{"formula": "triclinic PdTeBr₂", "sg": "P-1", "xc": "DFT-HSE06", "calculated minimum direct energy gap [eV]": 1.57, "calculated E_g^SOC [eV]": 1.22, "calculated smallest direct gap including spin–orbit coupling (SOC) [eV]": 1.54}
{"formula": "cubic Fr₂AgSbCl₆", "sg": "Fm-3m", "xc": "DFT-HSE06", "calculated minimum direct energy gap [eV]": 3.27, "calculated E_g^SOC [eV]": 2.13, "calculated smallest direct gap including spin–orbit coupling (SOC) [eV]": 3.19}
{"formula": "LaYO3", "sg": "Ibca", "xc": "GW (G0W0@r2SCAN)", "calculated minimum direct energy gap [eV]": 5.75, "quasiparticle renormalization factor Z at the VBM": 0.76, "CBM quasiparticle weight Z": 0.83, "calculated E_g^SOC [eV]": 5.72, "calculated smallest direct gap including spin–orbit coupling (SOC) [eV]": 5.73}
{"formula": "rhombohedral Tl₂CaP₂O₆", "sg": "R-3m", "xc": "DFT-HSE06", "calculated minimum direct energy gap [eV]": 5.06, "calculated E_g^SOC [eV]": 4.44, "calculated smallest direct gap including spin–orbit coupling (SOC) [eV]": 4.68}
{"formula": "orthorhombic sodium lithium calcium bromide NaLiCaBr₄", "sg": "Imma", "xc": "DFT-HSE06", "calculated minimum direct energy gap [eV]": 5.78, "calculated E_g^SOC [eV]": 5.65, "calculated smallest direct gap including spin–orbit coupling (SOC) [eV]": 5.65}
{"formula": "Y2HfO5", "sg": "P21/c", "xc": "DFT-HSE06", "calculated minimum direct energy gap [eV]": 5.86, "calculated E_g^SOC [eV]": 5.75, "calculated smallest direct gap including spin–orbit coupling (SOC) [eV]": 5.86}
{"formula": "monoclinic C₁₄H₁₀N₄O₆", "sg": "P2₁/c", "xc": "r2SCAN+rVV10", "calculated minimum direct energy gap [eV]": 2.07}
{"formula": "cubic calcium phosphide Ca₃P₂", "sg": "Ia-3", "xc": "r2SCAN+rVV10", "calculated minimum direct energy gap [eV]": 2.20}
{"formula": "Ba2V2TeO10", "sg": "Pbca", "xc": "DFT-HSE06", "calculated minimum direct energy gap [eV]": 4.32, "calculated E_g^SOC [eV]": 4.27, "calculated smallest direct gap including spin–orbit coupling (SOC) [eV]": 4.31}
{"formula": "cubic Li-Zr-Co-Sn compound LiZrCoSn", "sg": "F-43m", "xc": "DFT-HSE06", "calculated minimum direct energy gap [eV]": 2.19, "calculated E_g^SOC [eV]": 1.50, "calculated smallest direct gap including spin–orbit coupling (SOC) [eV]": 2.14}
{"formula": "V3O5F", "sg": "C2/m", "xc": "DFT-HSE06", "calculated minimum direct energy gap [eV]": 0.75}
{"formula": "Ba2NbO(PO4)2F", "sg": "P21", "xc": "DFT-HSE06", "calculated minimum direct energy gap [eV]": 4.83, "calculated E_g^SOC [eV]": 4.83}
{"formula": "orthorhombic Cs₂SiAs₂", "sg": "Ibam", "xc": "DFT-HSE06", "calculated minimum direct energy gap [eV]": 2.23, "calculated E_g^SOC [eV]": 1.78}
{"formula": "(H3O)2HfF6", "sg": "C2/c", "xc": "DFT-HSE06", "calculated minimum direct energy gap [eV]": 9.62, "calculated E_g^SOC [eV]": 9.62, "calculated smallest direct gap including spin–orbit coupling (SOC) [eV]": 9.62}
{"formula": "rhombohedral Nb₃Sb(PO₄)₆", "sg": "R3", "xc": "DFT-HSE06", "calculated minimum direct energy gap [eV]": 2.78, "calculated E_g^SOC [eV]": 2.76, "calculated smallest direct gap including spin–orbit coupling (SOC) [eV]": 2.76}
{"formula": "orthorhombic nickel hafnium tin sulfide NiHfSnS₃", "sg": "Cmcm", "xc": "DFT-HSE06", "calculated minimum direct energy gap [eV]": 0.50, "calculated E_g^SOC [eV]": 0.51, "calculated smallest direct gap including spin–orbit coupling (SOC) [eV]": 0.51}
{"formula": "rhombohedral thallium magnesium cadmium bromide Tl₂MgCdBr₆", "sg": "R-3", "xc": "DFT-HSE06", "calculated minimum direct energy gap [eV]": 3.63, "calculated E_g^SOC [eV]": 3.22, "calculated smallest direct gap including spin–orbit coupling (SOC) [eV]": 3.54}
{"formula": "RbLiMnI4", "sg": "I-4", "xc": "r2SCAN+U+rVV10", "calculated minimum direct energy gap [eV]": 3.46, "calculated E_g^SOC [eV]": 3.30}
{"formula": "monoclinic Ru(HF₂)F₃", "sg": "C2/c", "xc": "r2SCAN+rVV10", "calculated minimum direct energy gap [eV]": 1.53}
{"formula": "C34H22N4O8", "sg": "P-1", "xc": "DFT-HSE06", "calculated minimum direct energy gap [eV]": 3.45, "calculated E_g^SOC [eV]": 3.45}
{"formula": "rhombohedral lithium mercury arsenide Li₄HgAs₂", "sg": "R-3m", "xc": "DFT-HSE06", "calculated minimum direct energy gap [eV]": 1.73, "calculated E_g^SOC [eV]": 0.94, "calculated smallest direct gap including spin–orbit coupling (SOC) [eV]": 1.65}
{"formula": "LiMoO2", "sg": "C2/m", "xc": "DFT-HSE06", "calculated minimum direct energy gap [eV]": 2.98}
{"formula": "monoclinic cesium strontium neptunium oxide Cs₂Sr₂NpO₆", "sg": "C2/m", "xc": "DFT-HSE06", "calculated minimum direct energy gap [eV]": 4.29}
{"formula": "triclinic C₁₅H₁₂Br₂N₂", "sg": "P-1", "xc": "r2SCAN+rVV10", "calculated minimum direct energy gap [eV]": 3.18}
{"formula": "orthorhombic strontium yttrium silver sulfide SrYAgS₃", "sg": "Cmcm", "xc": "DFT-HSE06", "calculated minimum direct energy gap [eV]": 2.88, "calculated E_g^SOC [eV]": 2.66}
{"formula": "monoclinic lithium ruthenium iridium oxide Li₄RuIrO₆", "sg": "C2", "xc": "DFT-r2SCAN", "calculated minimum direct energy gap [eV]": 0.50, "calculated E_g^SOC [eV]": 0.17}
{"formula": "SrTe", "sg": "P63/mmc", "xc": "DFT-HSE06", "calculated minimum direct energy gap [eV]": 2.88, "calculated E_g^SOC [eV]": 2.30, "calculated smallest direct gap including spin–orbit coupling (SOC) [eV]": 2.57, "experiment": "SrTe (Fm-3m): smallest direct gap = 3.6 eV (optical spectroscopy)"}
{"formula": "triclinic manganese telluride Mn₉Te₈", "sg": "P1", "xc": "DFT-HSE06", "calculated minimum direct energy gap [eV]": 0.40, "calculated E_g^SOC [eV]": 0.33}
{"formula": "monoclinic sodium nickel fluoride NaNiF₄", "sg": "P2₁/c", "xc": "DFT-HSE06", "calculated minimum direct energy gap [eV]": 3.26}
{"formula": "orthorhombic RbAg₂PSe₄", "sg": "I222", "xc": "DFT-HSE06", "calculated minimum direct energy gap [eV]": 1.30, "calculated E_g^SOC [eV]": 1.31}
{"formula": "Cu2(PO4)F", "sg": "C2/c", "xc": "DFT-HSE06", "calculated minimum direct energy gap [eV]": 3.97}
{"formula": "monoclinic potassium sodium silver phosphide KNaAgP", "sg": "P2₁/m", "xc": "DFT-HSE06", "calculated minimum direct energy gap [eV]": 1.97, "calculated E_g^SOC [eV]": 1.49}